Calculated properties

When Nb$_{3}$TiO$_{8}$ in Cmmm is calculated with DFT-r2SCAN, the volume is 11.5 Å³/atom. When InGaS2 in R3m is calculated with PBE+D3(BJ), the volume is 23.6 Å³/atom. We ran DFT-PBE on GaAlN$_{2}$ in R3m and found that its volume is 11.2 Å³/atom. We ran DFT-PBE on W$_{2}$SiGe in Pmmm and found that its calculated band gap is 0.00 eV. We ran DFT-r2SCAN on ZrS2 in Pca21 and found that its volume is 20.2 Å³/atom. We ran GFN1-xTB (tight binding) on WMo$_{2}$Se$_{6}$ in P3m1 (remark: doubtful: it relaxed to a cell whose proportions differ from the given one's by over 8%) and found that its calculated band gap is 1.00 eV. We ran PBEsol+U on Mn2Ta2O7 in Fd-3m (no spin) and found that its volume is 10.0 Å³/atom. We ran vdW-DF on Hg$_{2}$SSe in P3m1 (+2% strain applied along the [0001] axis) and found that its volume is 30.8 Å³/atom. Experiment gives CO2 (alpha-CO2 (cubic), Pa-3) a highest zone-centre phonon of 2344 cm⁻¹ (film, 65 K, infrared transmission spectroscopy). When α-cristobalite-like CO$_{2}$ (-1.2% (001) biaxial strain) is calculated with DFT-PBEsol (remark: without LO-TO splitting), the highest zone-center phonon frequency is 1246 cm-1. We ran DFT-PBEsol on BeCaO$_{2}$ in I-42d and found that its density is 3.346 g/cm³, its mean distance to the nearest neighbour is 1.827 Å, its lattice constant a is 5.020 Å, its lattice constant c is 6.387 Å and its mean distance from the Ca site to its 4 nearest neighbours is 2.298 Å. We ran DFT-PBEsol on ZrTiS$_{2}$Se$_{2}$ in Pm (remark: doubtful: it includes the strain energy of another functional's geometry) and found that its formation energy is -1.33 eV/atom. Experimentally, ZnO (P63mc) has a Young's modulus of 123 GPa and a transverse speed of sound of 2.84 km/s (293 K). Experimentally, ZnO (wurtzite, P63mc) has a Debye temperature of 419.1 K (298 K, from elastic constants, Hill average of single-crystal elastic constants, ultrasonic pulse). Experimentally, ZnO (zincite, P63mc) has a shear modulus of 46.8 GPa (single crystal, 298 K). When BCT-ZnO is calculated with vdW-DF-cx, the shear modulus (Hill average) is 38.20 GPa, the Young's modulus (Hill average) is 105.0 GPa, the energy relative to the zinc blende structure is 26.98 meV/atom, the transverse speed of sound in a polycrystal is 2.671 km/s and the elastic Debye temperature is 385.3 K. We ran DFT-PBE on FeCoB$_{2}$ in Pmn2$_{1}$ (-1.5% (010) biaxial strain) and found that its lattice constant a is 2.946 Å, its lattice constant b is 5.413 Å, its lattice constant c is 3.899 Å, its density is 7.284 g/cm³, its mean distance to the nearest neighbour is 1.944 Å and its shortest distance from Fe to its first shell of neighbours is 2.117 Å. We ran DFT-r2SCAN on Mo3Fe3GaGe in Pm and found that its net magnetic moment is 0.88 μB/atom. Experimentally, unstrained LaTiO3 (orthorhombic, Pnma) has an ordered moment of 0.45 μB (for Ti, 10 K). We ran DFT-PBEsol on LaTiO3 in P3m1 (on the lattice of LaLuO3) and found that its density of states within about 0.2 eV of the Fermi level is 0.734 states/eV per atom, its spin polarisation near the Fermi level is 91.92 % and its largest spin moment on one atom is 0.766 μB. We ran PBE0@PBE on a two-dimensional crystal of As$_{2}$Se$_{3}$ (ε$_{yy}$ = +2.4%, other strain components zero, y in-plane and ⊥ shortest lattice vector) and found that its electron affinity is 4.12 eV.